Calculated properties

Within PBEsol, Cu2NiAl (space group F-43m) (on the lattice of Cu2NiSn) is found to have a density of electronic states g(E) within roughly 0.2 eV on either side of the Fermi level of 0.472 states/eV per atom, an average Fermi velocity of 7.361 10⁵ m/s and a highest spin magnetic moment among all atomic sites of 0.000 μ_B. Au2ClBr (space group Amm2) was studied in PBEsol, where its density of electronic states g(E) within roughly 0.2 eV on either side of the Fermi level equals 0.201 states/eV per atom and its average Fermi velocity equals 3.680 10⁵ m/s. PtNi (space group P-6m2) was studied in PBE, where its density of electronic states g(E) within roughly 0.2 eV on either side of the Fermi level equals 1.774 states/eV per atom, its average Fermi velocity equals 2.460 10⁵ m/s, its spin polarization near EF equals -75.72 % and its highest spin magnetic moment among all atomic sites equals 0.856 μ_B. In the lab, Ni0.5Pt0.5 (alloy, Fm-3m) shows an ordered moment of 0.28 μB (for Ni, magnetic diffuse neutron scattering). CrWN (space group P4/nmm) (same cell size and shape as NbCrN) was studied in WC, where its density of electronic states g(E) within roughly 0.2 eV on either side of the Fermi level equals 0.541 states/eV per atom. Within optB86b-vdW, GaInNSb (space group Cm) (remark: doubtful) is found to have a density of electronic states g(E) within roughly 0.2 eV on either side of the Fermi level of 0.256 states/eV per atom. Within LDA, ZnMgNa2 (space group P63/mmc) is found to have a density of electronic states g(E) within roughly 0.2 eV on either side of the Fermi level of 0.487 states/eV per atom, a modulus of rigidity (Hill average) of 7.56 GPa, a VRH-averaged elastic modulus E of 20.46 GPa, a c11 of 37.05 GPa, a c12 of 23.93 GPa and a c13 of 15.64 GPa. titanium nitride (space group P63/mmc) was studied in r²SCAN, where its density of electronic states g(E) within roughly 0.2 eV on either side of the Fermi level equals 0.485 states/eV per atom. Au5Ba (space group P6/mmm) was studied in revPBE, where its density of electronic states g(E) within roughly 0.2 eV on either side of the Fermi level equals 0.479 states/eV per atom. Within PBE, CdAu2Ru2Ge (space group P-6m2) (remark: doubtful) is found to have a density of electronic states g(E) within roughly 0.2 eV on either side of the Fermi level of 0.585 states/eV per atom. MgPbF6 (space group P4/mmm) (at 6 GPa) was studied in PBEsol, where its density of electronic states g(E) within roughly 0.2 eV on either side of the Fermi level equals 0.287 states/eV per atom. Within LAK, NbBiSr2O6 (space group P4/mmm) is found to have a density of electronic states g(E) within roughly 0.2 eV on either side of the Fermi level of 0.125 states/eV per atom. NiVP (space group F-43m) (+2.4% shear, axes [001] and [110]) was studied in PBEsol, where its density of electronic states g(E) within roughly 0.2 eV on either side of the Fermi level equals 0.874 states/eV per atom, its average Fermi velocity equals 1.807 10⁵ m/s, its spin polarization near EF equals 57.56 %, its highest spin magnetic moment among all atomic sites equals 1.307 μ_B, its energy difference ΔE with respect to the unstrained lattice equals 1.026 meV per atom and its shearing stress equals 1.077 GPa. CrNbTa2N4 (space group P3m1) (+3.6% biaxial (0001) strain at constant perpendicular cell length) was studied in PBE (remark: doubtful), where its density of electronic states g(E) within roughly 0.2 eV on either side of the Fermi level equals 0.501 states/eV per atom, its energy difference ΔE with respect to the unstrained lattice equals 44.54 meV per atom and its average in-plane stress (σxx + σyy)/2 (tensile > 0) equals 14.85 GPa. SnMg6P (space group Amm2) was studied in PBEsol (remark: doubtful), where its density of electronic states g(E) within roughly 0.2 eV on either side of the Fermi level equals 0.362 states/eV per atom. Ta2AsP (space group Imm2) (-2% (001) biaxial strain) was studied in vdW-DF-C09, where its density of electronic states g(E) within roughly 0.2 eV on either side of the Fermi level equals 0.133 states/eV per atom, its energy difference ΔE with respect to the unstrained lattice equals 15.39 meV per atom and its average in-plane stress (σxx + σyy)/2 (tensile > 0) equals -7.543 GPa. PdAu3 (space group Pmmn) was studied in PBE, where its density of electronic states g(E) within roughly 0.2 eV on either side of the Fermi level equals 0.288 states/eV per atom. FeSb (space group P63/mmc) was studied in AM05, where its density of electronic states g(E) within roughly 0.2 eV on either side of the Fermi level equals 1.012 states/eV per atom, its average Fermi velocity equals 2.871 10⁵ m/s, its spin polarization near EF equals -45.08 % and its highest spin magnetic moment among all atomic sites equals 1.375 μ_B. Ta2TiZrSi2 (space group Amm2) was studied in PBE, where its density of electronic states g(E) within roughly 0.2 eV on either side of the Fermi level equals 0.864 states/eV per atom. Al3CuNiCo (space group Amm2) (+4.5% shear, axes [100] and [001]) was studied in r²SCAN, where its density of electronic states g(E) within roughly 0.2 eV on either side of the Fermi level equals 0.400 states/eV per atom, its energy difference ΔE with respect to the unstrained lattice equals 9.877 meV per atom and its shearing stress equals 5.923 GPa. Within PBE+D3(BJ), VReS4 (space group P-6m2) is found to have a density of electronic states g(E) within roughly 0.2 eV on either side of the Fermi level of 0.895 states/eV per atom. Within r²SCAN, NiPtCoFe (space group Pmm2) is found to have a density of electronic states g(E) within roughly 0.2 eV on either side of the Fermi level of 0.817 states/eV per atom, an average Fermi velocity of 3.203 10⁵ m/s, a spin polarization near EF of -63.95 % and a highest spin magnetic moment among all atomic sites of 3.031 μ_B. Within PBEsol, Zn2NaGe2 (space group I4/mmm) (-2% [001] uniaxial strain) is found to have a density of electronic states g(E) within roughly 0.2 eV on either side of the Fermi level of 0.198 states/eV per atom, an energy difference ΔE with respect to the unstrained lattice of 2.928 meV per atom and a uniaxial stress (tension positive) of -2.357 GPa. CoTaZrSi2 (space group I-4m2) was studied in WC, where its density of electronic states g(E) within roughly 0.2 eV on either side of the Fermi level equals 0.696 states/eV per atom, its spin polarization near EF equals -1.89 % and its highest spin magnetic moment among all atomic sites equals 1.121 μ_B. Within PBEsol, VTi3C2N2 (space group R3m) is found to have a density of electronic states g(E) within roughly 0.2 eV on either side of the Fermi level of 0.405 states/eV per atom.